Simulation summary

Q: What does PBEsol give for Cu3Au-type ScIr3?
A: The bulk modulus B is 273 GPa.

Task: estimate the PET-MAD-S 1.6 (machine-learned potential) result for InAl2GaAs2Bi2 in Cm, no. 8.
Answer: bulk modulus B 51 GPa

Q: What does rVV10 give for C6H14N2O10 in P-1?
A: The bulk modulus B is 22 GPa.

Task: estimate the r²SCAN result for Y3CoC4 in C2/m, no. 12.
Answer: bulk modulus B 121 GPa

Q: What does MACE-MPA-0 (machine-learned potential) give for Sr2SnTe3 in P-3m1 (on the lattice of Ca2SnTe3)?
A: The bulk modulus B is 49 GPa.

Q: What does PET-OMAD-S (machine-learned potential) give for Al6MoO12 in R-3, no. 148?
A: The bulk modulus B is 222 GPa.

Q: What does PBEsol give for Pd4Ag2ZnGa in P4/mmm, no. 123?
A: The bulk modulus B is 160 GPa.

Task: estimate the rVV10 result for C4H4I2HgN2 in C2/c.
Answer: bulk modulus B 12 GPa

Task: estimate the PET-OMAD-S (machine-learned potential) result for TiCu5 in F-43m, no. 216.
Answer: bulk modulus B 151 GPa

Q: What does MACE-MPA-0 (machine-learned potential) give for copper(II) phosphide (Cu3P2) in P4_2/nmc, no. 137?
A: The bulk modulus B is 86 GPa.

Q: What does PET-OMAD-S (machine-learned potential) give for Zn4N in Pm-3m, no. 221?
A: The bulk modulus B is 99 GPa.

Q: What does LDA give for NbFeAs in P-62m, no. 189 (remark: not the ground state)?
A: The bulk modulus B is 244 GPa.

Q: What does SevenNet-0 (machine-learned potential) give for Hf2Zr2O in P4/mmm?
A: The bulk modulus B is 148 GPa.

Q: What does HSE06 give for Li4PtO4 in I4/m, no. 87 (remark: doubtful: it relaxed to a cell whose proportions differ from the given one's by over 8%)?
A: The bulk modulus B is 68 GPa.

Task: estimate the PBEsol result for CdLaAu2Zn2 in C2/m, no. 12 (on the lattice of MgLaAu2Zn2).
Answer: bulk modulus B 95 GPa

Q: What does EAM (force field) give for Pt3Co5Pd2 in P3m1, no. 156?
A: The bulk modulus B is 221 GPa.

Task: estimate the PET-OMat-S (machine-learned potential) result for KZrTe2 in R3m.
Answer: bulk modulus B 33 GPa

Task: estimate the MACE-MPA-0 (machine-learned potential) result for Os2B3 in P6_3/mmc, no. 194.
Answer: bulk modulus B 315 GPa
When it is measured, the bulk modulus is 397 GPa (powder, synchrotron XRD in a diamond anvil cell to 358 GPa).

Task: estimate the PBEsol result for SrPtSb in P6_3/mmc, no. 194.
Answer: bulk modulus B 68 GPa

Q: What does r²SCAN give for Ga2CuAgO4 in P-6m2, no. 187?
A: The bulk modulus B is 169 GPa.

Q: What does PET-OMat-S (machine-learned potential) give for Ti5Mo4 in P-3m1, no. 164?
A: The bulk modulus B is 149 GPa.

Q: What does PBEsol give for Nb3Pd4Si4 in Immm, no. 71?
A: The bulk modulus B is 196 GPa.

Task: estimate the PBEsol result for Ca8Pt in Fm-3m, no. 225.
Answer: bulk modulus B 21 GPa

Q: What does PET-OMat-S (machine-learned potential) give for Y2V2CSi2 in C2/m, no. 12?
A: The bulk modulus B is 121 GPa.